Calculated properties

crystal, symmetry, observed, theory, result
InAsTe, "Pnma, No. 62", -, hybrid DFT (HSE06), calculated least direct gap 0.77 eV; calculated band gap with spin-orbit coupling 0.70 eV
double perovskite barium manganese tungstate, -, -, hybrid DFT (HSE06), calculated least direct gap 3.33 eV; density 7.34 g/cm³; energy above competing phases -45 meV/atom
SrSCl, "Immm, No. 71", -, DFT (r2SCAN), calculated least direct gap 2.61 eV
ordered Sr₀.₂₅Ca₀.₇₅SnO₃, "Pm, No. 6", -, hybrid DFT (HSE06), calculated least direct gap 4.10 eV
strontium calcium germanide (SrCaGe), "Pnma, No. 62", -, hybrid DFT (HSE06), calculated least direct gap 0.86 eV
MgZn2S3, Cmc21, -, hybrid DFT (HSE06), calculated least direct gap 3.78 eV; density 3.33 g/cm³; energy above competing phases 11 meV/atom
CuNbO₃F, "P1̄, No. 2", -, hybrid DFT (HSE06), calculated least direct gap 4.18 eV; calculated band gap with spin-orbit coupling 4.01 eV
Ca₃NF₃, "Pm3̄m, No. 221", -, hybrid DFT (HSE06), calculated least direct gap 3.41 eV
wurtz-stannite Cu₂MgSiSe₄, -, -, hybrid DFT (HSE06), calculated least direct gap 2.11 eV
X2-scandium oxyorthosilicate, "C2/c, No. 15", -, hybrid DFT (HSE06), calculated least direct gap 6.43 eV
La₅O₂NS₄, "C2/m, No. 12", -, hybrid DFT (HSE06), calculated least direct gap 2.78 eV; calculated band gap with spin-orbit coupling 2.29 eV; density 5.46 g/cm³; energy above competing phases 5 meV/atom
cubic gallium(III) phosphide, -, "smallest direct gap 2.78 eV (298 K, at zone centre), band gap 2.26 eV (300 K), density 4.13 g/cm³ (theoretical density)", HSE06+D3, calculated least direct gap 3.03 eV; calculated band gap with spin-orbit coupling 2.18 eV; density 4.23 g/cm³; energy above competing phases -406 meV/atom